{"compound": "Zn3Al2Ge3N8", "space_group": "Cmm2, #35", "system": "biaxially strained by +2.25% in the (001) plane", "method": "PBE", "calculated band-gap energy [eV]": 0.0}
{"compound": "B12GeC2", "space_group": "Cm, #8", "method": "HSE06@PBE", "calculated band-gap energy [eV]": 3.3}
{"compound": "vacancy-ordered double perovskite Rb2TeCl6", "method": "revPBE+D3(BJ)", "calculated band-gap energy [eV]": 2.6, "measured": "optical gap 2.38 eV (300 K, diffuse reflectance)"}
{"compound": "GaAlN2", "space_group": "P3m1", "system": "+1.5% uniaxial strain along [0001], other dimensions held", "method": "HSE06@PBE", "calculated band-gap energy [eV]": 3.7}
{"compound": "BN", "system": "2D sheet", "method": "PBE+D3(BJ)", "calculated band-gap energy [eV]": 4.6}
{"compound": "quartz (SiO2)", "space_group": "P3221, #154", "system": "biaxially strained by -2.4% in the (0001) plane", "method": "PBE", "calculated band-gap energy [eV]": 5.8, "measured": "unstrained SiO2 (quartz, P3121): band gap 9.0 eV (approximate)"}
{"compound": "NaLiSe", "space_group": "F-43m, #216", "system": "(001)-plane biaxial strain: -2.25%, cell clamped out of plane", "method": "GW (G0W0 from PBE)", "calculated band-gap energy [eV]": 4.2}
{"compound": "Sc5AlN6", "space_group": "C2/m, #12", "system": "biaxially strained by -1% in the (001) plane", "method": "PBEsol", "remark": "doubtful: the gap is so narrow that the bands may be crossed or inverted", "calculated band-gap energy [eV]": 0.0}
{"compound": "Tl2GeCl3I3", "space_group": "R3m, #160", "method": "optB88-vdW", "calculated band-gap energy [eV]": 0.0}
{"compound": "BaTl2", "space_group": "P63/mmc, #194", "system": "biaxially strained by +1% in the (0001) plane", "method": "PBEsol", "calculated band-gap energy [eV]": 0.0}
{"compound": "zinc blende ZnS", "space_group": "F-43m", "system": "-1% biaxial strain in the (001) plane", "method": "PBE", "calculated band-gap energy [eV]": 2.4, "measured": "unstrained ZnS (sphalerite, F-43m): band gap 3.6 eV"}
{"compound": "CuSnO2", "space_group": "P4mm, #99", "system": "+4.5% [001] uniaxial strain", "method": "PBE+D3(BJ)", "calculated band-gap energy [eV]": 0.0}
{"compound": "SbCl3", "space_group": "R-3, #148", "system": "pressure: 1 GPa", "method": "rSCAN", "calculated band-gap energy [eV]": 3.7}
{"compound": "CdSnO3", "space_group": "Cm, #8", "system": "biaxially strained by +1% in the (100) plane", "method": "HSE06@PBE", "calculated band-gap energy [eV]": 1.8, "measured": "unstrained CdSnO3 (Pnma): optical gap 3.0 eV (at an unstated temperature)"}
{"compound": "33R-SiC", "method": "WC", "calculated band-gap energy [eV]": 1.9, "measured": "band gap 3.0 eV (33R)"}
{"compound": "Sn3Si4Ge7", "space_group": "R3m, #160", "system": "biaxially strained by -1.6% in the (0001) plane", "method": "PBE", "calculated band-gap energy [eV]": 0.0}
{"compound": "Ba3SrTa2O9", "space_group": "P-3m1", "system": "+1% biaxial strain in the (11-20) plane", "method": "AM05", "calculated band-gap energy [eV]": 3.4}
{"compound": "ordered GeS0.5Se0.5", "space_group": "Pmn21, #31", "method": "GW (G0W0 from PBE)", "calculated band-gap energy [eV]": 1.1, "measured": "GeS0.5Se0.5 (alloy, Pnma): band gap 1.28 eV (optical absorption)"}
{"compound": "WTaIrPt", "space_group": "Pmm2, #25", "system": "pressure: 8 GPa", "method": "LAK", "calculated band-gap energy [eV]": 0.0}
{"compound": "Sc2BiAlO6", "space_group": "R3, #146", "method": "WC", "calculated band-gap energy [eV]": 2.5}
{"compound": "ZrNb5", "space_group": "P2/m, #10", "system": "+0.75% [010] uniaxial strain", "method": "PBEsol", "calculated band-gap energy [eV]": 0.0}
{"compound": "AgCrTe2", "space_group": "R3m, #160", "method": "PBE", "calculated band-gap energy [eV]": 0.0}
{"compound": "ε-W2C", "method": "rSCAN", "calculated band-gap energy [eV]": 0.0, "measured": "W2C (orthorhombic, Pbcn): band gap 0 eV (metallic, no gap)"}
{"compound": "2H-WTe2", "method": "optB88-vdW", "calculated band-gap energy [eV]": 0.8, "measured": "WTe2 (1T', 6-layer polytype): band gap 0.06 eV (quantum spin Hall monolayer on bilayer graphene/6H-SiC, ARPES)"}